## CaMg2Bi2 [P-3m1]
GGA-PBEsol results
volume: 29.5 A^3/atom
lab value: volume = 29.57 Å³/atom (173 K, diffraction)

## ordered GeZr0.5Ti0.5O3 [Amm2]
GGA-PBE results
volume: 13.7 A^3/atom

## stannite Cu2CdSnS4 [I-42m]
GGA-PBEsol results
volume: 20.7 A^3/atom

## tetragonal LaOCl [P4/nmm]
MACE-MPA-0 (machine-learned potential) results
volume: 19.6 A^3/atom
lab value: volume = 19.47 Å³/atom (293 K, diffraction)

## Fe3CoNi8 [Pmmm], -1.5% biaxial strain in the (100) plane
MACE-MPA-0 (machine-learned potential) results
volume: 11.0 A^3/atom

## Co5Al2Cu [P3m1]
GGA-PBEsol results
volume: 11.4 A^3/atom

## Cu4In3AlO8 [P2/m], -1% uniaxial strain along [001]
PET-OMAD-S (machine-learned potential) results
volume: 12.7 A^3/atom

## Sc2Ge2Te5 [P-3m1]
LDA results
volume: 27.1 A^3/atom

## Mg2Cu [Fddd], +2% uniaxial strain along [010]
EAM (force field) results
remark: doubtful: it relaxed to a cell whose proportions differ from the given one's by over 8%
volume: 19.7 A^3/atom
lab value: unstrained Mg2Cu (Fddd): volume = 18.22 Å³/atom (diffraction)

## PbBi [Fm-3m]
WC results
volume: 32.9 A^3/atom

## CuInO3 [R3m], -2.4% uniaxial strain along [0001]
GGA-PBEsol results
volume: 11.3 A^3/atom

## NaAgN2O4 [Cm]
PBE+D3(BJ) results
volume: 13.6 A^3/atom
lab value: NaAgN2O4 (F222): volume = 14.32 Å³/atom (diffraction)

## GaAlNP [Pmm2]
r²SCAN results
volume: 15.1 A^3/atom

## ordered WS1.5Se0.5 [P-3m1], -1.2% biaxial strain in the (0001) plane
SevenNet-0+D3(BJ) (machine-learned potential) results
volume: 17.8 A^3/atom

## PrFe6Sn6 [Cmcm]
GGA-PBE results
volume: 17.9 A^3/atom

## In2GaSb3 [Imm2], +1.2% uniaxial strain along [100]
AM05 results
volume: 33.0 A^3/atom

## Mg2Si [Fm-3m]
MACE-MPA-0 (machine-learned potential) results
volume: 21.3 A^3/atom
lab value: volume = 21.34 Å³/atom (diffraction)

## Pb3Si3N8 [P-6]
MACE-MPA-0+D3(BJ) (machine-learned potential) results
volume: 13.8 A^3/atom

## rocksalt SnAs [Fm-3m], at 4 GPa
MACE-MPA-0 (machine-learned potential) results
volume: 22.7 A^3/atom

## InGaSbN3 [I4mm]
r²SCAN results
volume: 13.2 A^3/atom

## LaGaO3 [Imma], -0.75% biaxial strain in the (010) plane
GGA-PBEsol results
volume: 11.6 A^3/atom
lab value: unstrained LaGaO3 (Pnma): volume = 11.78 Å³/atom (diffraction)

## MnCdTe2 [R3m], spins alternating (0001) planes
GGA-PBEsol results
volume: 32.2 A^3/atom

## Ta4VN5 [P-6m2], +0.8% biaxial strain in the (0001) plane
MACE-MPA-0 (machine-learned potential) results
volume: 10.7 A^3/atom

## Ti3Mo3C4Si2 [P-3m1]
GGA-PBE results
volume: 11.9 A^3/atom

## SnPb5C4Ge2 [P3m1]
LDA results
volume: 20.2 A^3/atom

## scheelite-type KTcO4, at 12 GPa
GGA-PBE results
volume: 13.7 A^3/atom
lab value: KTcO4 (I41/a) at ambient pressure: volume = 16.99 Å³/atom (diffraction)

## CoAgCu2 [Cmmm]
MACE-MPA-0 (machine-learned potential) results
volume: 13.4 A^3/atom

## LiAgSe [P4/nmm], -2% biaxial strain in the (001) plane
revTPSS results
volume: 17.1 A^3/atom

## Li5PS4Cl2 [Amm2]
r²SCAN results
volume: 18.4 A^3/atom

## MgZn2O3 [R3], +1.6% biaxial strain in the (0001) plane
rigid-ion Morse (force field) results
volume: 11.8 A^3/atom

## Sc2GeSnO7 [Cm]
MACE-MPA-0 (machine-learned potential) results
volume: 13.8 A^3/atom

## AuCu7In4 [P-3m1]
AM05 results
volume: 15.1 A^3/atom